crystal  space group  theory  bulk modulus [GPa]  experiment
PtBa6S5  C2/m, No. 12  PET-OMAD-S (machine-learned potential)  44  -
CuPd3Fe  Cmcm, No. 63  EAM (force field)  169  -
Zr2HfN  R-3m, No. 166  PBEsol  141  -
BiSnZnSb  Cc, No. 9  PET-OMAD-S (machine-learned potential)  41  -
bismuth(III) telluride (Bi2Te3)  Cm, No. 8  SevenNet-0+D3(BJ) (machine-learned potential)  36  Bi2Te3 (R-3m): bulk modulus 37.4 GPa (at room temperature)
ZnIrMg6  I4/mmm, No. 139  PET-OMat-S (machine-learned potential)  47  -
SrZnGa2  Cmcm  PET-OMAD-S (machine-learned potential)  50  -
Sn3AlAg12  P4/mmm, No. 123  PET-OMAD-S (machine-learned potential)  105  -